DFT results

According to DFT (PBEsol), CdSiAs2 (R3m) has a D(E) averaged from about 0.2 eV below to about 0.2 eV above EF of 0.294 states/eV per atom.

At the PBE+D3 level, BiSbSeTe2 (Cm) shows an energy relative to the P21/m ordering of 1.210 meV atom⁻¹.

At the DFT (PBE) level, HgMnAl4Se8 (F-43m) (remark: not the ground state) shows a conduction-band effective mass of 0.06 m_e.

According to DFT (LDA), Li2O (Pn-3m) has a volumetric mass density of 1.466 g/cm³, a mean nearest-neighbour (NN) spacing of 1.765 Å, a cell length a of 4.075 Å and an avg. NN distance at the Li site (2 neighbors) of 1.765 Å. In the lab, Li2O (Fm-3m) shows a density of 2.013 g/cm³ (given as specific gravity).

According to DFT (r2SCAN), BiO2 (I4_1/amd) has a D(E) averaged from about 0.4 eV below to about 0.4 eV above EF of 0.283 states/eV per atom and a relative energy (fluorite-type polymorph taken as zero) of -59.35 meV atom⁻¹.

At the PET-OMat-S (machine-learned potential) level, ZrMoN2 (P-3m1) (uniaxial strain ε = +1% along [0001]) shows a total energy per atom referenced to zero strain of 1.100 meV atom⁻¹ and a stress along the uniaxial loading direction (positive for tension) of 3.268 GPa.

At the DFT (LDA) level, a sheet of GaTe (strained +2.4% along both in-plane axes) shows an electron affinity of 4.07 eV.

According to DFT (LDA), CdZnSSe (P3m1) (-0.75% biaxial strain parallel to (0001)) has a wavenumber of the lowest-lying optical phonon at the Brillouin zone centre (negative if imaginary) of 44.60 cm-1.

According to LAK, BiTaTe4 (P-6m2) has a D(E) averaged from about 0.2 eV below to about 0.2 eV above EF of 0.799 states/eV per atom.

At the DFT (PBEsol) level, LiNbSe3 (C2/m) shows a mean first-shell distance at the Se site of 2.598 Å.

According to DFT (PBEsol), CoNiSi4 (C2/m) ((001) biaxial strain, ε∥ = +1.5%, ε⊥ = 0) has a mean nearest-neighbour (NN) spacing of 2.313 Å, a shortest center-to-vertex distance in the Si coordination polyhedron of 2.293 Å and a longest Si–neighbour distance in the first coordination sphere of 2.719 Å.

According to DFT (PBE), Mg3N2O8 (P21/c) (+2% uniaxial strain along [001]) has a cell length a of 4.677 Å, a unit-cell edge length b of 8.379 Å, a c of 8.764 Å, a volumetric mass density of 2.645 g/cm³, a mean nearest-neighbour (NN) spacing of 1.534 Å and a shortest center-to-vertex distance in the Mg coordination polyhedron of 1.999 Å.

According to PBE+D4, Cu2NI (C2) has a formation enthalpy of 0.30 eV/atom.

At the EAM (force field) level, Zr4CoAu (I422) (shear strain of +2.4% between the [100] and [001] directions) shows a total energy per atom referenced to zero strain of 1.232 meV atom⁻¹ and a shear stress component of 0.807 GPa.

According to SevenNet-l3i5 (machine-learned potential), Ti2NbN3 (P-3m1) has a bulk elastic modulus of 283 GPa.

According to HSE06@PBE, a sheet of WTe2 has a theoretical lowest direct bandgap of 1.487 eV.

According to GW (G0W0 from PBE), h-BN (P6_3/mmc) (-4.5% biaxial strain parallel to (0001)) has a theoretical lowest direct bandgap of 5.622 eV. Experiment gives BN (hexagonal (h-BN), P63/mmc) a smallest direct gap of 6.4 eV (film, 300 K, photocurrent spectroscopy).

At the DFT (LDA) level, CsKMgSe2 (P-4m2) shows a theoretical VBM–CBM gap of 1.54 eV.

At the RPBE level, a sheet of SnMoSe4 (+2.4% uniaxial strain in its plane, at right angles to a shortest lattice vector) shows a WF of 5.19 eV.

At the Tersoff (force field) level, GeSi9 (I-4) shows a volume of 20.3 A^3/atom.

According to DFT (PBEsol), ZnSiN2 (R3m) has a theoretical lowest direct bandgap of 0.684 eV.

At the DFT (PBE) level, BaSi2O5 (C2/m) shows a direction-averaged hole mass mh (harmonic mean) of 2.347 m_e.

At the PBE+D3(BJ) level, ordered CaTe0.5Se0.5 (P4/nmm) shows a formation enthalpy of -1.91 eV/atom.

According to DFT (PBEsol), ordered AlP0.25As0.75 (R3m) ((0001) biaxial strain, ε∥ = +3%, ε⊥ = 0) has a static εr of 11.9.

At the DFT (PBEsol) level, Pb3S2Se (Immm) (+1.5% strain along [100], no Poisson relaxation) shows a mean nearest-neighbour (NN) spacing of 2.974 Å, a shortest center-to-vertex distance in the Pb coordination polyhedron of 2.966 Å and a longest Pb–neighbour distance in the first coordination sphere of 3.061 Å.

At the DFT (PBEsol) level, Ga4Sn3Pb (I-42m) (at 1 GPa) (remark: doubtful) shows a D(E) averaged from about 0.2 eV below to about 0.2 eV above EF of 0.483 states/eV per atom.

At the PET-OMAD-S (machine-learned potential) level, Hf2TiMoN4 (P4mm) (at 6 GPa) shows a volume of 10.4 A^3/atom.

At the DFT (r2SCAN) level, In3Cu5O4 (Cm) (-3% biaxial strain parallel to (010)) shows a total energy per atom referenced to zero strain of 8.433 meV atom⁻¹ and an avg. in-plane stress (+ = tension) of -2.638 GPa.

According to DFT (PBEsol), Hf2SnTiO8 (I-42m) has a formation enthalpy of -2.96 eV/atom.

At the DFT (r2SCAN) level, CdZn3S2Te2 (Cmm2) (-2% biaxial strain in the (010) plane) shows a longest Cd–neighbour distance in the first coordination sphere of 2.740 Å and an out-of-plane strain normal to (010) of 1.653 %.

According to DFT (LDA), MgAl (P-6m2) (remark: doubtful: it includes the strain energy of another functional's geometry) has a relative energy E_rel vs. the CuPt-type polymorph of 14.85 meV atom⁻¹.

At the DFT (PBE) level, ordered InAs0.625Sb0.375 (Pm) shows a theoretical VBM–CBM gap of 0.00 eV.